Calculated properties

MACE-MPA-0+D3(BJ) (machine-learned potential) gives a neutral oxygen vacancy defect (next to 1 Si) in tetragonal Hf₂GeSiO₈ (#119) (36-atom simulation cell, with respect to the elemental phases) an E_form of 5.7 eV. MACE-MPA-0 (machine-learned potential) predicts that Cs3RbPt2Cl12 (P-4m2) has a bulk modulus of 9 GPa. rev-vdW-DF2 predicts that monoclinic NbMo₃S₄Se₄ (#6) has a formation energy from the elements of -0.9 eV atom⁻¹. PET-OMat-S (machine-learned potential) gives a (100)-oriented surface of orthorhombic CaAg (#63) (slab thickness = 8.2 Å) a surface energy σ of 0.6 J/m2. PET-OMat-S (machine-learned potential) gives a neutral gallium vacancy defect (site 3 of 3) in monoclinic In₂Ga₃AlN₆ (#8) (24-atom simulation cell, with respect to the elemental phases) an E_form of 6.9 eV. PBE+D3(BJ) predicts that a (110)-oriented surface of orthorhombic tridymite (silica) (#20) (slab thickness = 13.2 Å) has an ionisation energy of 6.5 eV. Experimentally, SiO2 (amorphous) has an ionisation energy of 9.4 eV. LDA predicts that a neutral sulfur vacancy defect in orthorhombic PdSeS (#29) (24-atom simulation cell, with respect to the elemental phases) (remark: doubtful: it includes the strain energy of another functional's geometry) has an E_form of 2.5 eV. GGA-PBEsol predicts that the (100) surface of Cs2S3 (Cmc21) (15.1 Å film) has a calculated bandgap energy of 1.4 eV. GGA-PBEsol gives a (100)-oriented surface of tetragonal dimanganese antimonide (#129) (slab thickness = 3.9 Å) (remark: not the ground state) a density of states within about 0.2 eV of the Fermi energy of 0.935 states/eV per atom, a spin polarisation near the Fermi level of -34.24 % and a maximum site-projected spin moment of 3.268 Bohr magnetons. optB88-vdW predicts that bismuth incorporated on the titanium sublattice in tetragonal strontium titanate (#123) ((001)-oriented, in-plane biaxial strain of -0.75%, 1 of 8 sites doped) (remark: doubtful: it includes the strain energy of another functional's geometry) has a substitutional energy of 9.9 eV. GGA-PBE predicts that a neutral oxygen vacancy defect (site 6 of 6) in orthorhombic MgZnGe₄O₁₀ (#38) (supercell of 48 atoms) has a calculated largest energy gap near the Fermi level of 1.554 eV and a calculated HOMO-LUMO gap of 1.554 eV. LDA gives a (110)-oriented surface of tetragonal ScAlN₂ (#123) (slab thickness = 19.3 Å) (remark: doubtful: it includes the strain energy of another functional's geometry) a surface energy σ of 1.3 J/m2. GGA-PBEsol gives orthorhombic MnCoP (#62) an a-axis length of 5.773 Å, a lattice constant b of 3.413 Å, a unit-cell edge length c of 6.596 Å, a D_calc of 7.403 g/cm³, an avg. NN distance rNN of 2.230 Å and a mean Mn–neighbor distance (13 nearest neighbors) of 2.599 Å. In the lab, it shows a = 5.937, b = 3.5, c = 6.716 Å (diffraction, on the paper's own axes). PET-OMAD-S (machine-learned potential) predicts that nitrogen incorporated on the sulfur sublattice in hawleyite (cadmium sulfide) (1 of 16 replaced) has a substitutional energy of 3.3 eV. GGA-PBEsol gives a (100)-oriented surface of orthorhombic nickel germanide (slab thickness = 8.1 Å) (remark: doubtful: it includes the strain energy of another functional's geometry) a surface energy σ of 2.0 J/m2. HSE06@PBE predicts that orthorhombic GaAl₂SbAs₂ (#22) has a calculated bandgap energy of 1.4 eV. GGA-PBEsol predicts that a (110)-oriented surface of tetragonal Nb₅CN₄ (#87) (slab thickness = 9.9 Å) has an E_vac − EF of 3.3 eV. GGA-PBE predicts that a neutral indium vacancy defect in tetragonal YSc₂InN₄ (#99) (32-atom simulation cell, with respect to the elemental phases) has an E_form of 3.8 eV. WC gives trigonal cadmium germanium nitride (#156) (remark: doubtful: it includes the strain energy of another functional's geometry) a formation energy from the elements of 0.1 eV atom⁻¹. RPBE predicts that cubic Mg₃CdO₄ (#215) has an electron effective mass of 0.28 mₑ. GFN1-xTB (tight binding) predicts that orthorhombic silicon carbide (#51) has a density of states within about 0.4 eV of the Fermi energy of 0.186 states/eV per atom. PET-OMat-S (machine-learned potential) predicts that a (10-10)-oriented surface of trigonal PbSn₂SSe₂ (#164) (slab thickness = 14.5 Å) has a surface energy σ of 0.2 J/m2. MACE-MPA-0 (machine-learned potential) predicts that barium incorporated on the thorium sublattice in orthorhombic ThOs₂B₂ (#70) (1 of 6 replaced) has a substitutional energy of 2.4 eV. SCAN predicts that orthorhombic CoNi₄Al₅ (#65) has a total magnetic moment per atom of 0.1 μB per atom. GGA-PBE gives a sheet of hexagonal niobium diselenide (#194) (2-layer-thick film) a density of states within about 0.2 eV of the Fermi energy of 0.862 states/eV per atom. LDA gives a (100)-oriented surface of rutile vanadium dioxide (#136) (slab thickness = 4.6 Å) an E_vac − EF of 5.9 eV. Experiment gives VO2 (P21/c) a work function of 4.81 eV. GGA-PBE gives trigonal TaW₂ (#164) an a-axis length of 4.550 Å, a unit-cell edge length c of 2.793 Å, a D_calc of 18.19 g/cm³, an avg. NN distance rNN of 2.780 Å and a shortest interatomic distance d_min of 2.773 Å. GGA-PBE gives phosphorus incorporated on the oxygen sublattice (next to 1 Mg and 3 Mo) in hexagonal Mg₂Mo₃O₈ (#186) (1 of 16 replaced) (remark: doubtful: the cell's symmetry or starting geometry may have kept it from a lower structure) a density of states within about 0.4 eV of the Fermi energy of 0.261 states/eV per atom. LDA gives the (11-20) surface of RhGe (P63mc) (5.6 Å film) a density of states within about 0.4 eV of the Fermi energy of 0.765 states/eV per atom. PET-OMat-S (machine-learned potential) predicts that aluminum incorporated on the cadmium sublattice in trigonal cadmium telluride (#156) (1 of 18 replaced) has a substitutional energy of 0.3 eV. LDA gives bromine incorporated on the tellurium sublattice (site 2 of 3) in tsumoite (bismuth monotelluride) (1 of 18 replaced) (remark: doubtful: it includes the strain energy of another functional's geometry) a substitutional energy of -0.3 eV. HSE predicts that a neutral selenium self-interstitial in trigonal Sn₃SeTe₂ (#164) (supercell of 24 atoms) (remark: doubtful: the k-points may have missed a band edge, or a crossing of bands) has a calculated HOMO-LUMO gap of 0.105 eV.